Q: What does PBEsol give for V<sub>4</sub>Pt in R-3m, #166 (remark: without LO-TO splitting)?
A: The highest zone-center phonon is 313 cm-1.

Q: What does r²SCAN+D3(BJ) give for seleninyl fluoride (SeOF<sub>2</sub>) in Pca2<sub>1</sub>, #29 (remark: without LO-TO splitting)?
A: The highest zone-center phonon is 957 cm-1.

Task: estimate the HSE06 result for RuCoNiAl<sub>3</sub> in P4mm, #99 ((110) biaxial strain, ε = -1%) (remark: without LO-TO splitting).
Answer: highest zone-center phonon 430 cm-1

Q: What does PBEsol give for CsZnI<sub>3</sub> in Cmc2<sub>1</sub>, #36 (remark: without LO-TO splitting)?
A: The highest zone-center phonon is 196 cm-1.

Task: estimate the PET-MAD-S 1.6 (machine-learned potential) result for MgZr<sub>3</sub> in I4/mmm, #139 ((001) biaxial strain, ε = +1.5%) (remark: without LO-TO splitting).
Answer: highest zone-center phonon 240 cm-1

Task: estimate the r²SCAN result for PtAg<sub>3</sub> in P4/mmm, #123 (remark: without LO-TO splitting).
Answer: highest zone-center phonon 175 cm-1

Task: estimate the PET-OMat-S (machine-learned potential) result for TiVSi2 in Pmc21 (remark: without LO-TO splitting).
Answer: highest zone-center phonon 471 cm-1

Task: estimate the optB88-vdW result for CaInSnH in P3m1, #156 (remark: without LO-TO splitting).
Answer: highest zone-center phonon 1141 cm-1

Q: What does SevenNet-0 (machine-learned potential) give for MgCu<sub>4</sub>P<sub>2</sub> in P4<sub>2</sub>/mnm, #136 ((001) biaxial strain, ε = -2.4%) (remark: without LO-TO splitting)?
A: The highest zone-center phonon is 361 cm-1.

Q: What does rVV10 give for alpha-tungsten hexachloride (at p = 8 GPa) (remark: without LO-TO splitting)?
A: The highest zone-center phonon is 423 cm-1.
In the lab, WCl6 (R-3) at ambient pressure shows a highest zone-centre phonon of 409 cm⁻¹ (powder, 295 K, FT-Raman).

Q: What does PBEsol give for ScIn<sub>2</sub>AlN<sub>4</sub> in Amm2, #38 (at p = 12 GPa) (remark: without LO-TO splitting)?
A: The highest zone-center phonon is 703 cm-1.

Q: What does PBEsol give for Pb<sub>4</sub>CdS<sub>3</sub>Se<sub>2</sub> in R3m, #160 (remark: without LO-TO splitting)?
A: The highest zone-center phonon is 231 cm-1.